La4Cu6MnS10 in P-1 was studied in vdW-DF-cx, where its spin moment per Mn atom equals 4.12 μ_B.
Experimentally, Ag2In2GeSe6 (Cc) has a volume of 25.76 Å³/atom (diffraction). Ag2In2GeSe6 in Cc was studied in GGA-PBE, where its volume equals 28 Å³/atom.
C15 CaAl2 in Fd-3m was studied in LAK, where its elastic stiffness constant C33 equals 134 GPa, its elastic stiffness constant C44 equals 46.9 GPa and its elastic stiffness constant C66 equals 46.9 GPa.
In experiments on CrB2 (P6/mmm), a = 2.969 Å (hexagonal). AlB2-type chromium diboride in P6/mmm was studied in revPBE, where its lattice parameter a equals 2.971 Å and its length of lattice vector c equals 3.073 Å.
SmScO3 in Pnma was studied in GGA-PBEsol, where its aggregate shear modulus equals 86.3 GPa, its polycrystalline elastic modulus E equals 222 GPa, its orientation-averaged Poisson's ratio equals 0.289, its elastic stiffness constant C11 equals 310 GPa, its elastic stiffness constant C12 equals 121 GPa and its elastic stiffness constant C13 equals 134 GPa.
In experiments on KVO3 (Pbcm), a = 5.176, b = 10.794, c = 5.68 Å (diffraction, on the paper's own axes). potassium metavanadate (KVO3) in Pbcm was studied in PBE+D3, where its lattice parameter a equals 5.218 Å, its unit-cell edge length b equals 10.656 Å and its length of lattice vector c equals 5.683 Å.
In experiments on Ba3Tb2P4S16 (Pbcn), the volume is 24.74 Å³/atom (293 K, diffraction). Ba3Tb2P4S16 in Pbcn was studied in LAK, where its volume equals 26 Å³/atom.
strontium hexaboride (SrB6) in Pm-3m was studied in r2SCAN+D4, where its volume equals 10 Å³/atom.
Within r2SCANh, full-Heusler Ru2TiSi is found to have a calculated smallest direct band-gap energy Eg,dir of 1.21 eV.
Measurements on Y2SiO5 (C2/c) find a static permittivity of 10.39 (monoclinic, single crystal, along b, 296 K, multi-mode whispering gallery microwave resonator). X2 phase yttrium orthosilicate was studied in BLYP, where its static k value equals 12.
In experiments on CsGdHgSe3 (Cmcm), the volume is 30.58 Å³/atom (153 K, diffraction). Within vdW-DF3-opt2, CsGdHgSe3 in Cmcm is found to have a volume of 31 Å³/atom.
Within RPBE, layered perovskite neodymium dititanate (remark: 4f levels left out) is found to have a calculated electronic band gap of 3.1 eV.